Simulation summary

crystal & space group & case & method & result & observed \\
\hline
Al7GaLa8O24 & R-3, rhombohedral & - & HSE06 hybrid DFT & ΔEf -3.36 eV atom⁻¹ & - \\
Ba2HgO2Cl2 & C2/m & - & optB86b-vdW & cell volume per atom 24.4 A^3/atom & - \\
Hf5Ru3 & P4/mmm & (001) surface & RPBE & non-dissociative CO adsorption energy with the RPBE functional -3.39 eV & - \\
pyrite-type RuS2 & - & - & r2SCAN+rVV10 & ΔEf -0.74 eV atom⁻¹ & formation enthalpy -48.1 kcal/mol (298 K) \\
GaNiCa2 & R3m, rhombohedral & - & r2SCAN meta-GGA & cell volume per atom 27.3 A^3/atom & - \\
TiAl3N4 & Pm-3m, cubic & - & GGA-PBEsol & compression modulus 267 GPa & - \\
Ca6Rb2Si4O15 & P2/c, monoclinic & - & r2SCAN meta-GGA & ΔEf -3.13 eV atom⁻¹ & - \\
Sr2Sc2Ge2O & I4/mmm & - & r2SCAN meta-GGA & compression modulus 62 GPa & - \\
HgLa2Sb4 & P-4m2, tetragonal & (113) surface plane & r2SCAN+rVV10 & work function 4.16 eV & - \\
Ag3PS4 & Pmn21, orthorhombic & - & r2SCANh & calculated VBM–CBM gap 2.18 eV & optical gap 2.43 eV (at room temperature, by diffuse reflectance) \\
Sn3Lu & Cmcm, orthorhombic & - & r2SCAN meta-GGA & calculated density 8.56 g/cc; signed distance to the hull of all other phases (positive above) 18 meV per atom; crystal binding energy relative to isolated atoms 3.89 eV atom⁻¹; DOS at the Fermi level 0.34 per eV per atom & - \\
NbCuTe2 & P21/m, monoclinic & - & r2SCAN+rVV10 & compression modulus 76 GPa & - \\